{"formula": "Ge2SiZr6", "sg": "P-62m, no. 189", "xc": "r²SCAN", "crystal density [g cm⁻³]": 6.60, "atomisation energy per atom [eV atom⁻¹]": 5.97, "density of states at the Fermi energy [per eV per atom]": 0.481}
{"formula": "AsClO4Sr2", "sg": "P2_1/c, no. 14", "xc": "r²SCAN", "magnetic moment per atom [μ_B/atom]": 0.00}
{"formula": "Ir4La3", "sg": "R-3, no. 148", "xc": "r²SCAN", "atomic volume [Å³/atom]": 23.0}
{"formula": "Hg5InSr2", "sg": "Pmmn, no. 59", "xc": "r²SCAN", "atomic volume [Å³/atom]": 27.5}
{"formula": "(01-11)-oriented BaCa2O3 surface", "sg": "P-3m1, no. 164", "xc": "r²SCAN", "surface energy [J/m^2]": 0.64}
{"formula": "Ag3CuS3", "sg": "P21/m", "xc": "r²SCAN", "atomic volume [Å³/atom]": 24.1}
{"formula": "BiFP2Sr5", "sg": "I4/mcm, no. 140", "xc": "r²SCAN", "modulus of rigidity (G) [GPa]": 30, "Young's modulus of elasticity [GPa]": 73}
{"formula": "B2BiO6Y", "sg": "R-3, no. 148", "xc": "r²SCAN", "magnetic moment per atom [μ_B/atom]": 0.00}
{"formula": "AgCuS (silver copper sulfide)", "sg": "Cmcm, no. 63", "observed": "volume 18.00 Å³/atom (diffraction)", "xc": "r²SCAN", "atomic volume [Å³/atom]": 18.3}
{"formula": "FeGdMg11O36Si11", "sg": "Pm, no. 6", "xc": "r²SCAN", "remark": "the magnetic order is undecided", "magnetic energy difference ΔE = E_other − EFM (lowest-energy other order) [meV per magnetic atom]": -10}
{"formula": "Re3W2", "sg": "P4_2/mnm, no. 136", "observed": "density 20 g/cm³ (approximate)", "xc": "r²SCAN", "crystal density [g cm⁻³]": 20.03, "energy relative to the most stable decomposition products [meV/atom]": 44, "atomisation energy per atom [eV atom⁻¹]": 7.68, "density of states at the Fermi energy [per eV per atom]": 0.60}
{"formula": "La4NaPd15", "sg": "R3m, no. 160", "xc": "r²SCAN", "E_form [eV atom⁻¹]": -0.68}
{"formula": "Nd4O7SSi2Te2", "sg": "I4_1/amd, no. 141", "xc": "r²SCAN", "E_form [eV atom⁻¹]": -2.97}
{"formula": "BiKO2", "sg": "C2/c, no. 15", "xc": "BEEF-vdW", "crystal density [g cm⁻³]": 5.59, "energy relative to the most stable decomposition products [meV/atom]": -35}
{"formula": "(110)-oriented Cl5CuLa6O13W2 surface", "sg": "P-1, no. 2", "xc": "r2SCAN+rVV10", "remark": "perhaps lowered by a distortion", "surface energy [J/m^2]": 0.88}
{"formula": "(110)-oriented La2PbSe4 surface", "sg": "I-42d, no. 122", "xc": "r2SCAN+rVV10", "surface energy [J/m^2]": 0.73}
{"formula": "BiMg2O6P", "sg": "Cmcm, no. 63", "xc": "HSE", "computed electronic band gap [eV]": 5.11}
{"formula": "ordered CoSe0.375S1.625", "sg": "P1, no. 1", "xc": "r²SCAN", "incompressibility [GPa]": 111}
{"formula": "As2Mg7Te6Zn2", "sg": "P-3m1, no. 164", "case": "neutral Te monovacancy, in the tellurium-rich limit", "xc": "r2SCAN+rVV10", "defect formation enthalpy ΔHf [eV]": 3.68}
{"formula": "CaPtBi", "sg": "F-43m", "xc": "r2SCAN+rVV10", "incompressibility [GPa]": 76}
{"formula": "Mn3Ni3Ru2Sc2Zr2", "sg": "P-6m2, no. 187", "xc": "r²SCAN", "E_form [eV atom⁻¹]": -0.37}
{"formula": "Al2GaSb3", "sg": "Cc, no. 9", "xc": "r2SCAN+rVV10", "magnetic moment per atom [μ_B/atom]": 0.00}
{"formula": "(110)-oriented FeMnSiTa surface", "sg": "F-43m, no. 216", "case": "treated as non-magnetic", "xc": "r²SCAN", "work function [eV]": 4.54}
{"formula": "CaFeNi14O16", "sg": "Cmmm, no. 65", "xc": "r2SCAN+U", "atomic volume [Å³/atom]": 9.5}
{"formula": "SiPSe", "sg": "P21", "xc": "r2SCAN+rVV10", "modulus of rigidity (G) [GPa]": 19, "Young's modulus of elasticity [GPa]": 45}
{"formula": "CsLi6NaO20Si8", "sg": "P-1, no. 2", "xc": "r2SCAN+rVV10", "incompressibility [GPa]": 41}
{"formula": "TeSe2", "sg": "P-3m1", "xc": "r2SCAN+rVV10", "magnetic moment per atom [μ_B/atom]": 0.00}
{"formula": "Fe4Ni5S4", "sg": "I4/m, no. 87", "xc": "r²SCAN", "modulus of rigidity (G) [GPa]": 47, "Young's modulus of elasticity [GPa]": 121}
{"formula": "ordered Mg0.75Zn0.25O", "sg": "Pm-3m, no. 221", "xc": "HSE", "magnetic moment per atom [μ_B/atom]": 0.00}
{"formula": "Mg2PCl", "sg": "I-42d", "xc": "r²SCAN", "incompressibility [GPa]": 39}
{"formula": "ordered In0.9375Al0.0625N", "sg": "I-43m, no. 217", "xc": "r2SCAN+rVV10", "magnetic moment per atom [μ_B/atom]": 0.00}
{"formula": "La3Sc2Si3O9N3", "sg": "R-3c", "xc": "HSE", "computed electronic band gap [eV]": 1.78}